Computed values

According to PET-OMat-S (machine-learned potential), YLiSi [P$\bar{6}$2m, #189] (-3.6% (0001) biaxial strain) has an energy relative to the unstrained cell of 17.56 meV/atom and a mean in-plane stress, positive in tension of -4.117 GPa.
According to PBE+U, calcium difluoride (CaF$_2$) [P4$_2$/mnm, #136] has a lowest optical phonon at the zone centre (negative if imaginary) of 60.99 cm⁻¹, a mean electronic relative permittivity of 2.086, a long-wavelength refractive index (mean over directions) of 1.444 and a birefringence (extraordinary less ordinary index) of 0.035. Measurements on CaF2 (Fm-3m) find a size of the birefringence of 0.0025 (evaporated film, from columnar microstructure, optic axis normal to film). Measurements on CaF2 (fluorite, Fm-3m) find an electronic permittivity of 2.05 (300 K, FT-IR reflectivity and transmittance with Lorentz fit) and a refractive index of 1.43 (at 1000 nm).
At the PET-OMat-S (machine-learned potential) level, Fe9Pt2Ge [Cmmm] (-1.5% uniaxial strain along [100], other dimensions held) shows an energy relative to the unstrained cell of 2.039 meV/atom and a uniaxial stress, positive in tension of -3.541 GPa.
At the r2SCAN+rVV10 level, gallium monophosphide (GaP) [P6$_3$/mmc, #194] shows a lowest optical phonon at the zone centre (negative if imaginary) of -89.53 cm⁻¹.
According to MACE-MPA-0 (machine-learned potential), Mn$_3$Co$_6$Ga$_2$Sn [P$\bar{3}$m1, #164] has a shear modulus (Hill average) of 83.19 GPa, a Young's modulus (Hill average) of 214.0 GPa, an elastic constant C11 of 316.0 GPa, an elastic constant C12 of 106.7 GPa, an elastic constant C13 of 77.77 GPa and an elastic constant C33 of 344.3 GPa.
According to DFT-LDA, PbHfCSe [P3m1, #156] has a volume of 22 Å³ per atom.
According to DFT (r2SCAN), δ-titanium(III) nitride has a density of states within about 0.2 eV of the Fermi level of 0.395 states/eV per atom and a mean Fermi velocity of 7.495 10⁵ m/s.
According to r2SCAN+D3(BJ), cubic perovskite cesium cadmium trichloride (+1.5% (001) biaxial strain) has a volume of 29 Å³ per atom. In experiments on unstrained CsCdCl3 (Pm-3m), the volume is 28.12 Å³/atom (diffraction).